Simulation summary

| compound | symmetry | theory | result | lab value |
|---|---|---|---|---|
| CaTi2O4-type magnesium chromite | - | r2SCANh | computed band gap 3.48 eV | MgCr2O4 (Fd-3m): band gap = 3.47 eV (nanostructure, UV-vis absorbance) |
| L21 Ru2TiSn | - | HSE06, corrected for spin-orbit coupling | computed least direct gap 0.70 eV | - |
| ceria (ceric oxide) | Fm-3m | AM05 | TO phonon at Γ 271 cm⁻¹ | zone-centre TO phonon = 275 cm⁻¹ (F1u mode) |
| wurtzite-stannite Cu2MgSiS4 | - | r2SCAN0 | computed least direct gap 4.12 eV | band gap = 3.2 eV (orthorhombic) |